HSE06@PBE gives Ba₂BiTaO₆ (#25) (constrained to the Pb₂BiTaO₆ lattice) a calculated smallest direct gap of 3.347 eV. As measured, Ba2BiTaO6 (R-3) has a band gap of 3.2 eV (film, 40 nm, optical absorption).
GW (G0W0@PBE) predicts that gallium nitride (+2% strain along [11̄00], no Poisson relaxation) has a calculated smallest direct gap of 2.325 eV. In the lab, unstrained GaN (wurtzite, P63mc) shows a band gap of 3.42 eV (300 K).